Crystal & Space group & System & Functional & Remark & Result & measured \\
\hline
LaIr$_2$ & Fd-3m, #227 & - & revPBE+D3 & - & cell length a 7.628 Å & a = 7.686 Å (C15 Cu2Mg type) \\
zinc-blende ZnTe & - & - & vdW-DF3-opt2 & - & V/N 28.7 A^3/atom & volume = 28.22 Å³/atom (diffraction) \\
Be$_3$Mn$_4$Si$_3$O$_{12}$S & P-43n, #218 & - & BEEF-vdW & - & spin magnetic moment of Mn 4.03 μB & - \\
BaZnP$_2$O$_7$ (barium zinc diphosphate) & P-1, #2 & r2SCAN-D4 optimized structure & DFT (r2SCAN) & - & ε$_∞$ 2.87 & - \\
VMoO$_5$ (vanadyl molybdate) & P4/n, #85 & - & RPBE & - & V/N 17.8 A^3/atom & volume = 13.30 Å³/atom (diffraction) \\
Ca2MgSi2O7 & P-421m & - & B3LYP & - & bulk modulus 90 GPa & bulk modulus = 99 GPa (powder, synchrotron X-ray diffraction below about 1.7 GPa) \\
Ba2ZnWO6 & Fm-3m & on the r2SCAN structure & r²SCAN with independent particles and HSE06's gap, where absorption reaches 1 per μm & by direct transitions alone, 0.25 eV above the indirect gap & computed optical bandgap 4.76 eV & - \\
hcp thulium & P6$_3$/mmc, #194 & - & BEEF-vdW & - & c$_{33}$ 94.6 GPa; c$_{44}$ 29.9 GPa; c$_{66}$ 30.4 GPa & C33 = 81.5 GPa (ultrasonic velocities at room temperature), C44 = 28.2 GPa (ultrasonic velocities at room temperature) \\
L12-ordered Fe$_3$Pt & - & geometry optimized with r2SCAN & RPA & - & ΔE$_f$ -0.24 eV atom⁻¹ & - \\
CuP2 & P21/c & - & DFT-LDA & - & V/N 15.2 A^3/atom & volume = 16.14 Å³/atom (diffraction) \\
K$_4$Nb$_2$S$_{11}$ & Pca2$_1$, #29 & - & rVV10 & - & cell length a 13.163 Å; unit cell dimension b 7.406 Å; length of lattice vector c 17.968 Å & a = 13.107, b = 7.471, c = 17.966 Å (293 K, diffraction, on the paper's own axes) \\
C15 Laves phase CeIr$_2$ & - & - & r²SCANh & - & spin magnetic moment of Ce 0.98 μB & - \\
defect chalcopyrite cadmium indium telluride & - & r2SCAN+rVV10 optimized structure & r²SCAN0 & - & computed electronic band gap 2.53 eV & band gap = 1.26 eV \\
orthorhombic lanthanum gallium oxide & - & - & B3LYP & - & ε$_∞$ 4.35 & - \\
stannite copper zinc tin selenide & - & - & DFT (PBEsol) & - & cell length a 5.662 Å; length of lattice vector c 11.318 Å & a = 5.688, c = 11.341 Å (stannite, 300 K) \\
hexagonal close-packed technetium & - & - & r²SCAN+rVV10 & - & cohesive energy 6.65 eV atom⁻¹ & cohesive energy = 678 kJ/mol (sublimation enthalpy) \\
alpha-elemental bismuth & - & - & revPBE & - & longitudinal sound speed 2.01 km s⁻¹; shear-wave speed 1.06 km s⁻¹; θ$_D$ 96.7 K & longitudinal speed of sound = 2.18 km/s (bulk (plate) velocity), transverse speed of sound = 1.1 km/s (293 K, isotropic solid), Debye temperature = 119 K (0 K) \\
AgIO$_3$ (silver(I) iodate) & Pca2$_1$, #29 & - & rev-vdW-DF2 & - & V/N 15.4 A^3/atom & volume = 15.94 Å³/atom (diffraction) \\
delta′-LiAl$_3$ & Pm-3m, #221 & - & r²SCANh & - & bulk modulus 71 GPa & - \\
LiCa$_3$OsO$_6$ & R-3c, #167 & - & PBE0 & - & θ$_D$ 495 K & - \\
CaC2-type barium dicarbide & - & - & BEEF-vdW & - & computed electronic band gap 1.85 eV & - \\
TlCl & Pm-3m & - & r²SCAN+rVV10 & - & frequency of the highest optical mode at Γ with LO–TO splitting 169 cm⁻¹; LO phonon frequency at Γ 169 cm⁻¹ & zone-centre LO phonon = 158 cm⁻¹ (infrared reflectivity oscillator fit) \\
rock-salt hafnium(IV) carbide & - & - & DFT (r2SCAN) & - & ΔE$_f$ -1.10 eV atom⁻¹ & formation enthalpy = -230.3 kJ/mol, or -1.193 eV/atom (B1, 298 K) \\
magnesite (MgCO3) & R-3c & - & revPBE+D3, Reuss's bound, as under hydrostatic pressure & - & bulk modulus 100 GPa & bulk modulus = 117 GPa \\
CeNi2Al3 & P6/mmm & - & DFT (PBE) & - & V/N 16.3 A^3/atom & - \\
eitelite Na$_2$Mg(CO$_3$)$_2$ & - & - & BLYP & - & cell length a 5.010 Å; length of lattice vector c 16.849 Å & a = 4.942, c = 16.406 Å (eitelite) \\
yellow-phase caesium tin iodide & - & r2SCAN+rVV10 optimized structure & r²SCANh & - & computed smallest direct gap 2.87 eV & - \\
KOs$_2$O$_6$ & Fd-3m, #227 & - & MS2 & - & ΔE$_f$ -1.15 eV atom⁻¹ & - \\
sursassite Mn$_2$Al$_3$Si$_3$O$_{11}$(OH)$_3$ & - & - & PBE+D3 & D3 may have made this false & spin magnetic moment of Mn 4.15 μB & - \\
fluorite uranous oxide & - & - & r²SCAN+D4 & - & V/N 13.6 A^3/atom & volume = 13.63 Å³/atom (diffraction) \\
NaVSi$_2$O$_6$ pyroxene & - & - & DFT (r2SCAN) & - & cohesive energy 6.03 eV atom⁻¹ & - \\
TiAu$_2$ & I4/mmm, #139 & - & revPBE & - & cell length a 3.483 Å; length of lattice vector c 8.670 Å & a = 3.43 Å \\